First-principles data

## cubic ZrO2 in Fm-3m
BEEF-vdW results
remark: without LO-TO splitting
top zone-centre optical mode: 549 1/cm
observed: ZrO2 (monoclinic, P21/c): highest zone-centre phonon = 753 cm⁻¹ (powder, Raman spectroscopy)

## tetragonal spinel trimanganese tetraoxide
r2SCAN+rVV10 results
remark: without LO-TO splitting
top zone-centre optical mode: 632 1/cm
observed: highest zone-centre phonon = 660 cm⁻¹ (tetragonal spinel, single crystal, 300 K, Raman scattering)

## bismuth telluride iodide in P3m1
HSE06+D3 results
remark: without LO-TO splitting
top zone-centre optical mode: 162 1/cm
observed: highest zone-centre phonon = 150 cm⁻¹ (trigonal layered ambient-pressure phase, single crystal, polarised Raman spectroscopy)

## rock-salt AgF in Fm-3m
revPBE+D3 results
remark: without LO-TO splitting
top zone-centre optical mode: 178 1/cm
observed: zone-centre TO phonon = 176 cm⁻¹ (low temperature)

## B1 calcium sulphide
DFT-HSE06 results
remark: without LO-TO splitting
top zone-centre optical mode: 225 1/cm
observed: highest zone-centre phonon = 229 cm⁻¹ (single crystal, infrared reflection)

## magnetite (Fe3O4) in Fd-3m
r2SCAN+U, harmonic results
remark: without LO-TO splitting
top zone-centre optical mode: 681 1/cm
observed: highest zone-centre phonon = 668 cm⁻¹ (cubic inverse spinel, single crystal, Raman spectroscopy)

## brucite magnesium dihydroxide
PBE0 results
remark: without LO-TO splitting
top zone-centre optical mode: 3903 1/cm
observed: highest zone-centre phonon = 3698 cm⁻¹ (brucite, powder, FTIR)

## cubic zinc telluride
revPBE+D3 results
remark: without LO-TO splitting
top zone-centre optical mode: 187 1/cm
observed: highest zone-centre phonon = 177 cm⁻¹ (zinc blende, single crystal, 300 K, off-resonance Raman)

## anosovite-type tantalum(V) nitride
r2SCANh results
remark: without LO-TO splitting
top zone-centre optical mode: 911 1/cm
observed: Ta3N5 (orthorhombic Ta3N5, Cmcm): highest zone-centre phonon = 910 cm⁻¹ (film, 300 K, Raman spectroscopy)

## tetragonal rutile stannic oxide
revPBE results
remark: without LO-TO splitting
top zone-centre optical mode: 692 1/cm
observed: highest zone-centre phonon = 776 cm⁻¹ (rutile, B2g Raman)

## antimony selenoiodide in Pnma
r2SCAN-L results
remark: without LO-TO splitting
top zone-centre optical mode: 215 1/cm
observed: SbSeI (Pnma): highest zone-centre phonon = 207 cm⁻¹ (film, Raman)

## potassium lead chloride in P21/c
vdW-DF2 results
remark: without LO-TO splitting
top zone-centre optical mode: 204 1/cm

## rock-salt NbC in Fm-3m
PBE+D3 results
remark: without LO-TO splitting
top zone-centre optical mode: 542 1/cm
observed: zone-centre TO phonon = 17 THz (zone-centre optical mode, TO and LO not distinguished)

## rock-salt rubidium fluoride in Fm-3m
PET-OMat, harmonic, on a structure that the potential relaxed and DFT didn't results
remark: without LO-TO splitting
top zone-centre optical mode: 135 1/cm
observed: highest zone-centre phonon = 156 cm⁻¹ (far-infrared reflection)

## Ruddlesden-Popper strontium orthotitanate in I4/mmm
revPBE+D3 results
remark: without LO-TO splitting
top zone-centre optical mode: 551 1/cm
observed: highest zone-centre phonon = 578 cm⁻¹ (powder, Raman)

## potassium fluoride in Fm-3m
RPBE results
remark: without LO-TO splitting
top zone-centre optical mode: 138 1/cm
observed: highest zone-centre phonon = 185.8 cm⁻¹

## CsCl-type thallium(I) iodide
vdW-DF2 results
remark: without LO-TO splitting
top zone-centre optical mode: 24 1/cm
observed: zone-centre TO phonon = 52 cm⁻¹ (CsCl type)

## wurtzite cadmium sulphide
optB88-vdW results
remark: without LO-TO splitting
top zone-centre optical mode: 286 1/cm
observed: CdS (F-43m): highest zone-centre phonon = 246 cm⁻¹ (film, 4.1 nm, 100 K, in situ resonant Raman)

## delafossite copper gallium oxide
rVV10 results
remark: without LO-TO splitting
top zone-centre optical mode: 673 1/cm
observed: highest zone-centre phonon = 729 cm⁻¹ (rhombohedral delafossite, Raman spectroscopy)

## cubic boron arsenide in F-43m
PET-OMat, harmonic, on a structure that the potential relaxed and DFT didn't results
remark: without LO-TO splitting
top zone-centre optical mode: 686 1/cm
observed: highest zone-centre phonon = 697.7 cm⁻¹ (zinc blende, single crystal, Raman spectroscopy)

## orthorhombic aluminum tungstate
PET-OMat, harmonic, on a structure that the potential relaxed and DFT didn't results
remark: without LO-TO splitting
top zone-centre optical mode: 998 1/cm

## T′-Nd2CuO4 in I4/mmm
B3LYP results
remark: without LO-TO splitting
top zone-centre optical mode: 509 1/cm
observed: highest zone-centre phonon = 510 cm⁻¹ (single crystal, 300 K, infrared reflectance)

## stannite CCoTS
optB86b-vdW results
remark: without LO-TO splitting
top zone-centre optical mode: 324 1/cm

## pyrochlore yttrium dititanate
DFT-r2SCAN results
remark: without LO-TO splitting
top zone-centre optical mode: 785 1/cm

## Mg3Al2Si3O12 garnet
DFT-PBEsol results
remark: without LO-TO splitting
top zone-centre optical mode: 1038 1/cm

## yttrium orthovanadate in I41/amd
BLYP results
remark: without LO-TO splitting
top zone-centre optical mode: 858 1/cm
observed: highest zone-centre phonon = 891.1 cm⁻¹ (Raman)

## alpha-cesium chloride in Pm-3m
revPBE results
remark: without LO-TO splitting
top zone-centre optical mode: 52 1/cm
observed: CsCl (Pm-3m): highest zone-centre phonon = 101 cm⁻¹ (film, far-infrared transmission)

## zircon-type lutetium orthovanadate
BLYP results
remark: without LO-TO splitting
top zone-centre optical mode: 864 1/cm
observed: highest zone-centre phonon = 900 cm⁻¹ (single crystal, polarized micro-Raman spectroscopy)

## PbF2 in Fm-3m
vdW-DF-cx results
remark: without LO-TO splitting
top zone-centre optical mode: 250 1/cm
observed: highest zone-centre phonon = 257 cm⁻¹ (300 K, Raman scattering)

## corundum-type Mg4Ta2O9 in P-3c1
DFT-r2SCAN results
remark: without LO-TO splitting
top zone-centre optical mode: 818 1/cm
observed: highest zone-centre phonon = 823 cm⁻¹ (powder, 84 K, Raman scattering)

## rutile ZnF2 in P42/mnm
optB86b-vdW results
remark: without LO-TO splitting
top zone-centre optical mode: 502 1/cm
observed: highest zone-centre phonon = 522 cm⁻¹ (polarized Raman scattering at room temperature)

## tetragonal terbium orthophosphate
DFT-PBEsol results
remark: without LO-TO splitting
top zone-centre optical mode: 1035 1/cm
observed: highest zone-centre phonon = 1048 cm⁻¹ (295 K, micro-Raman)